First-principles data

When NbSiC2 [P3m1] is calculated with GGA-PBEsol, the mean atomic volume is 12.1 Å³/atom.

We ran MACE-MPA-0 (machine-learned potential) on monoclinic ordered Ga0.5Al0.5As0.25Sb0.75 [Pm] and found that its mean atomic volume is 28.3 Å³/atom.

We ran GGA-PBE on α-caesium lead chloride and found that its mean atomic volume is 37.6 Å³/atom. In experiments on it, the volume is 35.22 Å³/atom (diffraction).

When rhombohedral cadmium metatitanate [R3c] is calculated with SevenNet-l3i5 (machine-learned potential), the mean atomic volume is 11.8 Å³/atom. Experiment gives CdTiO3 (Pna21) a volume of 11.03 Å³/atom (diffraction).

When hexagonal tantalum(IV) selenide [P63/mmc] (+1.5% biaxial strain in the (0001) plane) is calculated with optB88-vdW, the mean atomic volume is 23.6 Å³/atom. When unstrained TaSe2 (P63/mmc) is measured, the volume is 21.58 Å³/atom (diffraction).

When Th2S3-type Ti2O3 [Pnma] (+2% biaxial strain in the (001) plane) is calculated with GGA-PBE, the mean atomic volume is 9.4 Å³/atom. Measurements on unstrained Ti2O3 (R-3c) find a volume of 10.44 Å³/atom (diffraction).

We ran PET-MAD-S 1.6 (machine-learned potential) on GaAl5P6 [Cm] (+3% biaxial strain in the (100) plane) and found that its mean atomic volume is 21.1 Å³/atom.

We ran GGA-PBE on monoclinic Ag2CoIn3Sn2 [Pm] and found that its mean atomic volume is 22.4 Å³/atom.

We ran GGA-PBEsol on Au5CuSn6 [P-3m1] (-1.6% biaxial strain in the (0001) plane) and found that its mean atomic volume is 21.3 Å³/atom.

When tetragonal Cs2SrV4O12 [P4/mmm] (+3% uniaxial strain along [001]) is calculated with GGA-PBEsol, the mean atomic volume is 18.6 Å³/atom. Experimentally, unstrained Cs2SrV4O12 (P4/mmm) has a volume of 18.41 Å³/atom (diffraction).

We ran vdW-DF-cx on zinc-blende cadmium(II) selenide and found that its mean atomic volume is 28.2 Å³/atom. In the lab, CdSe (P63mc) shows a volume of 28.05 Å³/atom (diffraction).

We ran rev-vdW-DF2 on monoclinic Mo3ReS4Te4 [Pm] (at 1 GPa) and found that its mean atomic volume is 20.8 Å³/atom.

We ran GGA-PBEsol on rhombohedral ordered Mg0.5Zn0.5O [R-3m] (+0.5% uniaxial strain along [11-20]) and found that its mean atomic volume is 9.6 Å³/atom.

We ran MACE-MPA-0 (machine-learned potential) on rhombohedral ordered MgS0.8Se0.2 [R3m] and found that its mean atomic volume is 24.1 Å³/atom.

When tetragonal ordered Ba0.5Ca0.5TiO3 [P4/mmm] (+1% uniaxial strain along [110]) is calculated with GGA-PBEsol, the mean atomic volume is 12.0 Å³/atom.

When monoclinic ordered Sn0.25Ge0.25Si0.5O2 [Pm] (-2% biaxial strain in the (010) plane) is calculated with SevenNet-0 (machine-learned potential), the mean atomic volume is 9.3 Å³/atom.